Calculations on K2PdC2 (potassium palladium carbide) in P-3m1, no. 164 (-1.2% strain applied along the [0001] axis) with HSE06 yield a theoretical direct gap Eg,dir of 2.175 eV. In the lab, unstrained K2PdC2 (P-3m1) shows a smallest direct gap of 2.55 eV (powder, diffuse reflectance).
With PBE, we obtain for Zr2NiP (zirconium nickel phosphide) in P21/m, no. 11 a mean atomic volume of 16.8 Å³/atom.